rhombohedral Pb₄SSe₂Te (space group No. 160) / DFT-r2SCAN (remark: doubtful: the result may have an error that comes from the set-up or the analysis) / mean distance from the Pb site to its first shell of neighbours 3.094 Å
CsCl-type InLa / rVV10 / bulk modulus 51 GPa
monoclinic Cd₃SSe₆Zn₄ (space group No. 8), uniaxial strain ε = +0.75% along [010] / DFT-HSE06 / volume 25.0 Å³/atom
rhombohedral intermetallic Hf₂Mo₃Fe (space group No. 166) / SevenNet-l3i5 (machine-learned potential) / shear modulus (Hill average) 26.49 GPa / Young's modulus (Hill average) 75.73 GPa / elastic constant C11 238.7 GPa / elastic constant C12 176.5 GPa / elastic constant C13 150.5 GPa / elastic constant C33 200.1 GPa
orthorhombic intermetallic Pt₄Ni₂Pd₃ (space group No. 71) / MS0 / theoretical band gap 0.00 eV
tetragonal intermetallic MnFeNi₄Ga₂ (space group No. 123) / PBEsol+DMFT / largest lasting moment of a d shell in the paramagnet 3.353 μB / largest instantaneous moment of a d shell 3.539 μB
anti-CdI2-type Ti2O (space group P-3m1) / SCAN / density of states within about 0.2 eV of the Fermi level 0.327 states/eV per atom / mean Fermi velocity 4.225 10⁵ m/s
Li2Ge2S3 (space group C2/m) / DFT-HSE06 / volume 20.6 Å³/atom
SnTe (space group Pnma), +0.8% biaxial strain in the (100) plane / r2SCAN+rVV10 / lattice constant a 12.22 Å / lattice constant b 4.461 Å / lattice constant c 4.815 Å / density 6.232 g/cm³ / mean distance to the nearest neighbour 2.952 Å / shortest distance from Te to its first shell of neighbours 2.952 Å [experiment: unstrained SnTe (cubic, Fm-3m): density 6.45 g/cm³]
tetragonal intermetallic V₇Rh (space group No. 139), -3% (001) biaxial strain / DFT-PBEsol (remark: doubtful: the average over energy may be far from the value at the Fermi level itself, and can even change the other way) / density of states within about 0.2 eV of the Fermi level 0.813 states/eV per atom
cubic silver tin antimonide (AgSnSb) (space group No. 216) / PET-OMAD-S (machine-learned potential) (remark: without LO-TO splitting) / highest zone-center phonon 105 cm-1
monoclinic yttrium molybdenum carbide (Y₂Mo₂C₃) (space group No. 12) / BEEF-vdW / density of states within about 0.2 eV of the Fermi level 0.318 states/eV per atom
tetragonal intermetallic Ta₂Ni₂AlIn (space group No. 115) / DFT-r2SCAN (remark: doubtful) / electron effective mass 0.28 m_e
zincblende SiSn, +1.5% (111) biaxial strain / GFN1-xTB (tight binding) (remark: without LO-TO splitting) / highest zone-center phonon 353 cm-1
hexagonal Al₆AuCuLa₆Si₄ (space group No. 189), +3% (0001) biaxial strain / optPBE-vdW / density of states within about 0.4 eV of the Fermi level 0.492 states/eV per atom
rhombohedral rubidium nickel fluoride (RbNiF₆) (space group No. 166), at the lattice parameters of RbPdF₆ / DFT-PBEsol / density of states within about 0.2 eV of the Fermi level 1.061 states/eV per atom / spin polarisation near the Fermi level -93.39 % / largest spin moment on one atom 0.426 μB
triclinic C₁₄H₁₄N₄O₄ (space group No. 2) / r2SCAN+D3(BJ) / volume 9.1 Å³/atom [experiment: volume 9.93 Å³/atom (298 K, diffraction)]
orthorhombic lead(II) carbonate (space group No. 59), at 8 GPa / revPBE0 / theoretical smallest direct gap 6.250 eV [experiment: PbCO3 (Pnma) at ambient pressure: band gap 4.4 eV]
tetragonal calcium rhodium cobalt phosphide (CaRhCoP₂) (space group No. 119), at 12 GPa / DFT-r2SCAN / lattice constant a 3.858 Å / lattice constant c 9.300 Å / density 6.330 g/cm³ / mean distance to the nearest neighbour 2.392 Å / shortest distance from Co to its first shell of neighbours 2.277 Å / longest distance from Co to its first shell of neighbours 2.277 Å
trigonal calcium yttrium selenide (Ca₂YSe₃) (space group No. 164), at the lattice parameters of Ca₂YS₃ / DFT-HSE06 / elastic constant C33 141.7 GPa / elastic constant C44 81.47 GPa / Poisson's ratio (Hill average) 0.275 / longitudinal speed of sound in a polycrystal 5.769 km/s / transverse speed of sound in a polycrystal 3.212 km/s / elastic Debye temperature 379.3 K
tetragonal intermetallic TaNi₆Cd (space group No. 123), -1% (001) biaxial strain / SevenNet-l3i5 (machine-learned potential) / energy relative to the unstrained cell 1.901 meV/atom / mean in-plane stress, positive in tension -2.470 GPa
Ti9Al3CN2 (space group P-3m1) / MACE-MPA-0 (machine-learned potential) / formation energy -0.87 eV/atom
cubic titanium iridium germanide (TiIr₂Ge) (space group No. 225), at the lattice parameters of FeIr₂Ge / DFT-r2SCAN / density of states within about 0.2 eV of the Fermi level 1.530 states/eV per atom / mean Fermi velocity 2.024 10⁵ m/s
α-NbPd₃, at 8 GPa / AM05 / volume 14.4 Å³/atom [experiment: NbPd3 (I4/mmm) at ambient pressure: volume 15.01 Å³/atom (diffraction)]
cubic intermetallic NpSn₃ (space group No. 221), (001) biaxial strain, ε∥ = +4.5%, ε⊥ = 0 / DFT (LDA) / density of states within about 0.4 eV of the Fermi level 1.847 states/eV per atom / largest spin moment on one atom 3.764 μB / energy relative to the unstrained cell 47.66 meV/atom / mean in-plane stress, positive in tension 6.319 GPa [experiment: unstrained NpSn3 (AuCu3 type, Pm-3m): ordered moment 0.3 μB (for Np, Mössbauer resonance)]
rhombohedral magnesium zirconium titanium oxide (Mg₂ZrTiO₆) (space group No. 146), +2.4% (112̄0) biaxial strain / GW (G0W0@PBEsol) / theoretical smallest direct gap 5.741 eV
monoclinic intermetallic Co₃PdNi₄ (space group No. 12), +1% (100) biaxial strain / EAM (force field) / energy relative to the unstrained cell 1.141 meV/atom / mean in-plane stress, positive in tension 1.538 GPa
BaSr3SeTe3 (space group Amm2), +2% biaxial strain in the (010) plane, other dimensions held / GLLB-SC / theoretical smallest direct gap 3.646 eV
MnP-type NiSi (space group Pnma), +5.4% shear strain between [001] and [100] / HSEsol / density of states within about 0.2 eV of the Fermi level 0.186 states/eV per atom
orthorhombic AlAs₂In₄P₃ (space group No. 44) / PET-OMAD-S (machine-learned potential) / bulk modulus 63 GPa
rhombohedral intermetallic W₂MoPt (space group No. 166) / EAM (force field) / volume 16.8 Å³/atom
RhHf (space group Pm-3m) / PBEsol+DMFT / largest lasting moment of a d shell in the paramagnet 0.075 μB / largest instantaneous moment of a d shell 1.229 μB / mass enhancement of the quasiparticles 1.070